Computed values

| Formula | Symmetry | System | Functional | Remark | Result | experiment |
|---|---|---|---|---|---|---|
| Ag3 Na1 Se4 Zr1 | P4̄3m | +1% biaxial strain in the (111) plane | PET-OMAD-S (machine-learned potential) | - | E_strain 0.493 meV atom⁻¹; average in-plane stress (tensile positive) 0.284 GPa | - |
| Au1 Cd1 Cs1 Se2 | Cmme | +1.5% biaxial strain in the (001) plane, other dimensions held | r2SCAN | - | static dielectric constant 11 | - |
| Rh2ZnAl | Fm-3m | -1% uniaxial strain along [001] | r2SCAN | without LO-TO splitting | maximum zone-center phonon frequency (no LO-TO splitting) 308 cm^-1 | - |
| Ir6 Nb1 Ti1 | P4/mmm | - | PET-MAD-S 1.6 (machine-learned potential) | - | G_VRH 186.7 GPa; Young's modulus E in the Hill approximation 455.8 GPa; elastic tensor component C11 461.7 GPa; elastic tensor component C12 181.7 GPa; elastic tensor component C13 177.9 GPa; elastic tensor component C33 451.1 GPa | - |
| I6 Mn1 Sr2 | P3̄1m | - | HLE17 | doubtful | directionally averaged hole effective mass (harmonic mean) 1.005 m_0 | - |
| Bi2CrInO6 | R3 | - | HSE06 | - | heat of formation -1.5 eV/atom | - |
| Ti3B4 | Immm | - | LDA | - | calculated bandgap energy 0.0 eV | - |
| Ga1 Hf3 Rh6 Zn2 | Immm | - | PBEsol | - | heat of formation -0.8 eV/atom | - |
| Cd1 S2 Se1 Zn2 | Cc | - | MS-B86bl | doubtful: it includes the strain energy of another functional's geometry | heat of formation -0.6 eV/atom | - |
| Nb1 Se1 | P6̄m2 | - | PBEsol | - | cell volume per atom 17 Å³/atom | - |
| K2Pb2S3 | C2/m | - | WC | - | heat of formation -0.8 eV/atom | - |
| Co2 N1 | Pnnm | +0.8% biaxial strain in the (001) plane | r2SCAN | - | length of lattice vector a 4.236 Å; unit-cell edge length b 4.590 Å; cell parameter along the c axis 2.767 Å; volumetric mass density 8.143 g/cm^3; mean distance to the closest neighbouring atom 1.872 Å; shortest Co–neighbor distance in the first coordination shell 1.872 Å | Co2 N1 (Pnnm): a = 4.606 Å (X-ray powder photographs, on the paper's own axes); unstrained Co2 N1 (Pnnm): density = 7.66 g/cm³ (X-ray density) |
| Ag1 As2 Ga3 S2 | P4̄m2 | on the lattice of AgGa3As2Se2 | BLYP | - | lowest zone-center optical phonon frequency (negative if imaginary) 35.01 cm^-1 | - |
| Zr2N2S | P-3m1 | - | PBEsol | - | cell volume per atom 14 Å³/atom | volume = 14.43 Å³/atom (diffraction) |
| S8 Si1 Sn6 | F4̄3m | - | HSE03 | - | calculated bandgap energy 2.3 eV | - |
| Al1 Ga1 In2 N3 Sb1 | Cm | on the lattice of In2AlGaN3As | r2SCAN | - | density of states within about 0.2 eV of the Fermi energy 0.171 states/eV per atom | - |